First-principles data

1. hexagonal Sr<sub>2</sub>Be<sub>3</sub>O<sub>5</sub> in #174, spin polarization neglected: r2SCAN shear modulus μ 67 GPa, elastic modulus 170 GPa
2. tetragonal bismuth oxide bromide in #129: vdW-DF3-opt2 magnetic moment per atom 0.00 μB/atom
3. rock-salt cesium hydride in #225: DD-RSH-CAM with spin-orbit coupling calculated band gap 4.85 eV [expt.: band gap = 4.4 eV (at zero pressure)]
4. orthorhombic Fe<sub>2</sub>MnSn in #63: r2SCAN enthalpy of formation 0.04 eV atom⁻¹
5. cubic DyRhTe in #216: PBE enthalpy of formation -1.11 eV atom⁻¹
6. cubic lithium hydride in #220: PBE enthalpy of formation -0.31 eV atom⁻¹ [expt.: LiH (Fm-3m): formation enthalpy = -90.6 kJ/mol, or -0.47 eV/atom (298 K)]
7. HfGeBr6 in R-3: an optimally tuned hybrid (PBE-based) optimally tuned short-range exact-exchange fraction 39.9 %, WF spread Ω for the orbital used to tune the hybrid 1.78 Å²
8. CsWOF5 in Imm2: HSE06+D3 calculated band gap 6.26 eV
9. tetragonal RaBaPbO<sub>4</sub> in #123: r2SCAN calculated density 8.25 g/cm^3, formation energy ΔE<sub>cp</sub> relative to the most competing phases 4 meV atom⁻¹, energy of cohesion 4.69 eV atom⁻¹
10. rhombohedral CaTiS<sub>2</sub> in #166: r2SCAN magnetic moment per atom 0.00 μB/atom
11. orthorhombic Mn<sub>3</sub>ReN<sub>4</sub> in #63: r2SCAN largest atom-resolved magnetic moment 3.37 Bohr magnetons, volume magnetization μ<sub>0M</sub> 0.00 T, absolute DOS spin polarization at E<sub>F</sub> 0.0 %, magnetic energy difference ΔE = E<sub>other</sub> − E<sub>FM</sub> (lowest-energy other order) -293 meV per magnetic atom
12. C15 LaFe<sub>2</sub>: r2SCAN enthalpy of formation 0.22 eV atom⁻¹
13. tetragonal Tl<sub>2</sub>CdZrSe<sub>4</sub> in #121: r²SCAN+rVV10 calculated density 6.92 g/cm^3, formation energy ΔE<sub>cp</sub> relative to the most competing phases 77 meV atom⁻¹, energy of cohesion 3.75 eV atom⁻¹
14. tetragonal cupric oxide in #139, double counting: following, kelvin: 600: PBEsol+DMFT at 600 K percentage of magnetic-ion-derived states at the poorer edge of the DMFT gap E<sub>g</sub>, reported as 0 if E<sub>g</sub> is zero or set by a wide band 65 %
15. CrMoO4 in P-421m: r2SCAN calculated band gap 0.29 eV
16. hexagonal antimony in #186: r²SCAN+rVV10 V/N 33.5 Å^3/atom [expt.: Sb (R-3m): volume = 30.20 Å³/atom (diffraction)]
17. tetragonal ZrFeRu<sub>4</sub>Ge<sub>2</sub> in #141: r²SCAN+rVV10 magnetic moment per atom 0.51 μB/atom
18. α-molybdenum trichloride in #12: PBE+U+D3 static dielectric constant κ 4.8
19. tetragonal Rb<sub>2</sub>NaYF<sub>6</sub> in #87: r²SCAN+rVV10, Reuss's bound at 300 K B<sub>R</sub> (300 K, r2SCAN) 38 GPa
20. tetragonal rubidium tetrafluoroaluminate in #127: HSE06 calculated band gap 9.52 eV
21. orthorhombic Cu<sub>2</sub>HgHfTe<sub>4</sub> in #28: HSEsol enthalpy of formation -0.50 eV atom⁻¹
22. rhombohedral BaMg<sub>4</sub>GeSb<sub>2</sub> in #166: r2SCAN calculated density 4.04 g/cm^3, formation energy ΔE<sub>cp</sub> relative to the most competing phases 16 meV atom⁻¹, energy of cohesion 2.95 eV atom⁻¹
23. tetragonal RbSb<sub>4</sub>F<sub>13</sub> in #87: r²SCAN+D3 V/N 16.2 Å^3/atom [expt.: volume = 16.92 Å³/atom (diffraction)]
24. trigonal CuCoP<sub>2</sub>S<sub>6</sub> in #163: r²SCAN+rVV10 magnetic moment per atom 0.00 μB/atom